Simulation summary

Compound & Space group & System & Method & Remark & Result & experiment \\
\hline
orthorhombic CoPO$_4$ (cobalt(III) phosphate) & Pnma, orthorhombic & - & DFT (r2SCAN) & - & largest spin moment on one atom 3.060 μB & ordered moment 3.1 μB (for Co, neutron powder diffraction) \\
orthorhombic Al$_4$As$_3$Sb & Pmm2, orthorhombic & - & DFT (PBE) & - & lowest optical phonon at the zone centre (negative if imaginary) 69.47 cm⁻¹ & - \\
trigonal Ta$_2$W$_4$CN$_5$ & P3m1, trigonal & - & r²SCAN+rVV10 & - & density of states within about 0.4 eV of the Fermi level 0.346 states/eV per atom & - \\
tetragonal PbRuO$_4$ & P$\bar{4}$2$_1$m, tetragonal & -1% (100) biaxial strain & DFT (PBEsol) & - & volume 12.3 Å³/atom & - \\
α-Sr$_3$P$_2$O$_8$ & R$\bar{3}$m, rhombohedral & +0.8% (0001) biaxial strain & DFT (PBE) & - & computed band gap 5.39 eV & - \\
rhombohedral HgIn & R$\bar{3}$m, rhombohedral & -1.2% (0001) biaxial strain & DFT (r2SCAN) & doubtful: the k-mesh, or the interpolation on it, may be too coarse & lowest optical phonon at the zone centre (negative if imaginary) 60.65 cm⁻¹ & - \\
rock salt tantalum monocarbide & - & - & DFT (r2SCAN) & - & volume 11.1 Å³/atom & volume 11.04 Å³/atom (diffraction) \\
cubic PbSrSn$_2$O$_6$ & Fm$\bar{3}$m, cubic & - & DFT (r2SCAN) & - & computed band gap 2.24 eV & - \\
Ga2AlAs3 & P3m1 & - & DFT (LDA) & - & computed smallest direct gap 0.308 eV & - \\
GaAlAsBi & I212121 & +2% biaxial strain in the (001) plane & PBE0 & doubtful: the run may have ended in a false, metastable or unconverged electronic or spin state & computed smallest direct gap 0.259 eV & - \\
Mn2CrCSi & I4/mcm & - & DFT (PBE) & - & formation energy -0.21 eV/atom & - \\
orthorhombic Al$_2$Se$_2$ClBr & Pmm2, orthorhombic & - & PBE+D3(BJ) & - & bulk modulus 30 GPa & - \\
westerveldite (iron arsenide) & - & - & DFT (PBEsol) & - & formation energy -0.32 eV/atom & formation enthalpy -43.51 kJ/mol, or -0.2255 eV/atom (westerveldite, 298.15 K) \\
Zr2Sn3O10 & Cmmm & - & DFT (PBE) & - & bulk modulus 181 GPa & - \\
monoclinic In$_3$GaP$_3$Sb & Pm, monoclinic & - & DFT (PBE) & - & computed band gap 0.00 eV & - \\
rhombohedral Ga$_2$SbCl & R$\bar{3}$m, rhombohedral & - & DFT (PBE) & - & volume 26.4 Å³/atom & - \\
Ga4Al4As7Sb & Pm & -1% uniaxial strain along [001] & DFT (PBEsol) & - & volume 23.4 Å³/atom & - \\
tetragonal LaCuOS (lanthanum copper oxysulfide) & P4/nmm, tetragonal & ε_[110] = +3%, uniaxial & WC & - & computed smallest direct gap 1.513 eV & unstrained LaCuOS (ZrCuSiAs type, P4/nmm): band gap 3.1 eV (direct) \\
monoclinic Sn$_3$GeO$_8$ & P2, monoclinic & uniaxial [010] strain of +2%, laterally clamped & DFT (PBE) & - & energy relative to the unstrained cell 3.332 meV/atom; uniaxial stress, positive in tension 4.363 GPa & - \\
SnGeS2TeSe & - & sheet & PBE+rVV10L & doubtful & density of states within about 0.2 eV of the Fermi level 0.212 states/eV per atom & - \\
orthorhombic ZnSn & Pbca, orthorhombic & - & DFT (PBE) & - & density of states within about 0.4 eV of the Fermi level 0.326 states/eV per atom & - \\
cubic CaRh$_2$O$_4$ & Fd$\bar{3}$m, cubic & ε_[111] = +1.5%, uniaxial & DFT (PBE) & - & volume 13.0 Å³/atom & unstrained CaRh2O4 (Pnma): volume 10.48 Å³/atom (diffraction) \\
2H-WTe2 & P63/mmc & - & rev-vdW-DF2 & - & shear modulus (Hill average) 29.16 GPa; Young's modulus (Hill average) 70.17 GPa; elastic constant C11 130.1 GPa; elastic constant C12 29.25 GPa; elastic constant C13 11.38 GPa & WTe2 (Pmn21): Young's modulus 149.1 GPa (monolayer) \\
triclinic Al$_2$TaNbN$_4$O$_2$ & P1, triclinic & -2% (001) biaxial strain & DFT (PBE) & - & volume 16.2 Å³/atom & - \\
orthorhombic BaNdFe$_2$O$_5$ & Pmma, orthorhombic & - & PBE+U & - & formation energy -2.58 eV/atom & - \\
Sc2CaHfO6 & R-3 & at 3 GPa & hybrid DFT (HSE06) & - & computed smallest direct gap 6.309 eV & - \\
orthorhombic Fe$_5$NiSnGe & Amm2, orthorhombic & - & PET-OMat-S (machine-learned potential) & - & lowest optical phonon at the zone centre (negative if imaginary) 76.42 cm⁻¹ & - \\
hexagonal InP (indium(III) phosphide) & P$\bar{6}$m2, hexagonal & - & DFT (PBEsol) & - & volume 21.5 Å³/atom & InP (F-43m): volume 25.41 Å³/atom (diffraction) \\
tetragonal BaPbZr$_2$O$_6$ & P4/mmm, tetragonal & ε_[001] = +0.8%, uniaxial & HSE06@PBE & - & computed band gap 4.67 eV & - \\
cubic TaNiSi & F$\bar{4}$3m, cubic & - & optB88-vdW & - & volume 15.2 Å³/atom & - \\
AgSbS2 & R3m & - & DFT (PBEsol) & - & computed band gap 1.05 eV & AgSbS2 (phase not stated): band gap 1.72 eV \\
trigonal Al$_3$P$_2$As & P$\bar{3}$m1, trigonal & +2% (0001) biaxial strain & GFN1-xTB (tight binding) & - & energy relative to the unstrained cell 5.151 meV/atom; mean in-plane stress, positive in tension 2.474 GPa & - \\